{"formula": "ScNb2Mn3", "sg": "P4/mmm", "xc": "r²SCAN+SOC", "remark": "doubtful: the cells may be in different spin or electronic states, so their differences needn't come from the stated change", "magnetization M [Bohr magnetons per atom]": 0.56}
{"formula": "Bi2O2S", "sg": "P-3m1", "case": "(0001) biaxial strain, ε = -1%", "xc": "AM05", "lowest zone-centre optic mode frequency (negative when imaginary) [cm⁻¹]": 71.91}
{"formula": "TaVWRu intermetallic", "sg": "P4mm", "xc": "HSEsol", "lowest zone-centre optic mode frequency (negative when imaginary) [cm⁻¹]": 131.3}
{"formula": "Ga2Al2Te3SSe2", "sg": "P1", "xc": "HSE06", "formation energy from the elements [eV atom⁻¹]": -0.65}
{"formula": "magnesium cadmium zinc selenide Mg2CdZn3Se6", "sg": "P3m1", "case": "at the lattice parameters of Mg2CdZn3S6", "xc": "r²SCAN0", "computed VBM–CBM gap [eV]": 3.83}
{"formula": "magnesium lanthanum sulfide Mg2LaS3", "sg": "P-3m1", "xc": "PBEsol", "incompressibility [GPa]": 78}
{"formula": "wurtzite AlAs", "case": "uniaxial strain ∥ [0001]: -2.4%", "xc": "r²SCAN", "lowest zone-centre optic mode frequency (negative when imaginary) [cm⁻¹]": 73.00, "lattice thermal conductivity (κxx + κyy + κzz)/3 at 300 K [W/mK]": 88.64, "lattice thermal conductivity perpendicular to the c axis at 300 K [W/mK]": 89.28, "c-axis κ_lat at 300 K [W/mK]": 87.34, "average lattice thermal conductivity of the isotopically pure crystal at 300 K [W/mK]": 88.64, "experiment": "unstrained AlAs (F-43m): thermal conductivity = 91 W/(m K) (300 K, handbook value), thermal conductivity = 84 W/(m K) (bulk, approximate value)"}
{"formula": "Ag2SnS2Se", "sg": "Cmc21", "xc": "r²SCAN", "D_calc [g/cm³]": 5.161, "mean nearest-neighbor separation [Å]": 2.467, "a-axis length [Å]": 12.37, "b-axis lattice constant [Å]": 7.230, "cell parameter along the c axis [Å]": 6.869, "average nearest-neighbor distance at the 4-coordinate Ag site [Å]": 2.588}
{"formula": "RhZnAl4", "sg": "I41/amd", "xc": "HSE06", "computed VBM–CBM gap [eV]": 0.00}
{"formula": "strontium aluminum vanadium oxide Sr2AlVO6", "sg": "Fm-3m", "xc": "OFR2", "atomic volume [Å3/atom]": 10.9}
{"formula": "strontium indium lead chloride SrIn2PbCl6", "sg": "R3", "case": "at the lattice parameters of CaIn2PbCl6", "xc": "r²SCAN", "mean nearest-neighbor separation [Å]": 2.906, "average nearest-neighbor distance at the 6-coordinate Sr site [Å]": 2.855}
{"formula": "calcium copper oxide Ca2CuO3", "sg": "Immm", "xc": "HSE06", "density of states within about 0.4 eV of the Fermi energy [states/eV per atom]": 0.102}
{"formula": "Li5PO", "sg": "P4/mmm", "xc": "PBEsol", "remark": "without LO-TO splitting", "top zone-centre optical mode [cm⁻¹]": 584}
{"formula": "GaSCl", "sg": "P21/m", "case": "at the lattice parameters of AlSCl", "xc": "PET-OMat-S+D3(BJ) (machine-learned potential)", "lowest zone-centre optic mode frequency (negative when imaginary) [cm⁻¹]": 60.60}
{"formula": "MoIr", "sg": "P4/mmm", "xc": "PET-OMAD-S (machine-learned potential)", "G_VRH [GPa]": 168.8, "VRH-averaged elastic modulus E [GPa]": 427.4, "elastic modulus C11 [GPa]": 595.4, "elastic modulus C12 [GPa]": 95.72, "elastic modulus C13 [GPa]": 214.3, "elastic modulus C33 [GPa]": 495.2}
{"formula": "Mg2Y2Cu2AsP3", "sg": "Cm", "xc": "HSE06", "formation energy from the elements [eV atom⁻¹]": -1.05}
{"formula": "potassium sodium lithium telluride KNaLi2Te2", "sg": "P4mm", "xc": "WC", "computed VBM–CBM gap [eV]": 2.04}
{"formula": "PtSi2", "sg": "Cmce", "xc": "PBEsol", "formation energy from the elements [eV atom⁻¹]": -0.44}
{"formula": "Bi2Si2O7", "sg": "C2/m", "xc": "mBEEF", "mh* (harmonic average over directions) [m0]": 0.897}
{"formula": "In2Ga2AsP2Sb", "sg": "P2", "case": "(100) biaxial strain, ε = -1%", "xc": "MACE-MPA-0 (machine-learned potential)", "lowest zone-centre optic mode frequency (negative when imaginary) [cm⁻¹]": 54.21}
{"formula": "InAl3P2SbAs", "sg": "Amm2", "case": "at 6 GPa", "xc": "SG4", "lowest zone-centre optic mode frequency (negative when imaginary) [cm⁻¹]": -41.55}
{"formula": "magnesium cadmium oxide MgCdO2", "sg": "I-42d", "xc": "r²SCAN", "D_calc [g/cm³]": 5.040, "mean nearest-neighbor separation [Å]": 2.028, "a-axis length [Å]": 4.865, "cell parameter along the c axis [Å]": 9.392, "shortest interatomic distance involving Cd [Å]": 2.212}
{"formula": "Ba4SbTe2Br", "sg": "I4/mmm", "xc": "MS1", "computed direct band gap [eV]": 1.069}
{"formula": "Sr2CrNbO6", "sg": "C2/m", "case": "+3% uniaxial strain along [010], other dimensions held", "xc": "HSE06", "remark": "not the ground state", "mean nearest-neighbor separation [Å]": 2.108, "min. Sr–1NN distance [Å]": 2.623, "largest Sr–ligand distance in the first coordination shell [Å]": 2.952}